Within r2SCAN, CeAuIn (P-62m) is found to have a bulk modulus of 78 GPa.
Within r2SCAN, Ni3Sn-type La3Al (P63/mmc) is found to have a bulk modulus of 39 GPa.
Within r2SCAN, antiperovskite Mn3ZnN is found to have a bulk modulus of 132 GPa.
NdAlTeO6 (P-31c) was studied in r2SCAN, where its bulk modulus equals 158 GPa.
Within r2SCAN, CuNpS2 (P21/c) is found to have a bulk modulus of 78 GPa.
AsCl2F (Pnma) was studied in r2SCAN, where its bulk modulus equals 5 GPa.
jeppeite (K2Ti6O13) (C2/m) was studied in r2SCAN, where its bulk modulus equals 128 GPa.
stannite copper cadmium tin selenide was studied in r2SCAN, where its bulk modulus equals 60 GPa.
Hf5ZnSnSb2 (Cmcm) was studied in r2SCAN, where its bulk modulus equals 128 GPa.
Na2CuF4 (P21/c) was studied in r2SCAN+U, where its bulk modulus equals 56 GPa. Measurements on Na2CuF4 (P21/c) find a bulk modulus of 46.1 GPa (neutron powder diffraction to 5 GPa).
SmAsTe (Pnma) was studied in r2SCAN+rVV10, where its bulk modulus equals 71 GPa.
Within r2SCAN+rVV10, chalcopyrite lithium gallium selenide is found to have a bulk modulus of 42 GPa.